Calculated properties

- Ru2Ge3 (space group P-4c2): B3LYP theoretical minimum direct energy gap 1.16 eV [measured: band gap 0.34 eV (high-temperature, thermal gap)]
- MnPS3 (space group C2/m), structure from r2SCAN with the rVV10 vdW correction: r2SCANh theoretical minimum direct energy gap 2.85 eV [measured: optical gap 2.94 eV (with localised transitions between d levels at lower energies, at 5 K)]
- K3NaSn3Se8 (space group P4/nbm): HSE06+D3 theoretical minimum direct energy gap 2.44 eV
- Sn2Ta2O7 (space group Fd-3m): HSE06 theoretical minimum direct energy gap 2.49 eV
- defect chalcopyrite HgIn2Te4, structure from r2SCAN with the rVV10 vdW correction: HSE06 with spin-orbit coupling theoretical minimum direct energy gap 0.99 eV [measured: band gap 0.86 eV (defect chalcopyrite, 298 K, structure assignment uncertain)]
- Ba3Sr2Ti5O15 (space group C2/m), geometry: r2SCAN: DD-r2SCANH with spin-orbit coupling theoretical minimum direct energy gap 3.73 eV [measured: Ba0.6Sr0.4TiO3 (alloy, Pm-3m): smallest direct gap 3.55 eV (film, optical transmission)]
- chalcopyrite-type ZnGeP2, geometry: r2SCAN: r2SCAN0 theoretical minimum direct energy gap 2.82 eV [measured: smallest direct gap 2.37 eV (chalcopyrite, 300 K, A transition, pseudodirect material)]
- szomolnokite (FeSO4·H2O) (space group C2/c): BEEF-vdW theoretical minimum direct energy gap 0.75 eV